Simulation summary

According to revTPSS, ReB4 (No. 194) has a lattice constant a of 2.908 Å and a lattice constant c of 10.800 Å. As measured, ReB4 (P63/mmc) has a = 2.93, c = 10.815 Å (hexagonal, puckered boron layers linked by B2 dumbbells, 300 K, synchrotron powder XRD).
At the r²SCAN0 level, pyrite-type RuS2 shows a lattice constant a of 5.600 Å. In the lab, RuS2 (Pa-3) shows a = 5.6 Å (pyrite, 298 K, X-ray diffraction).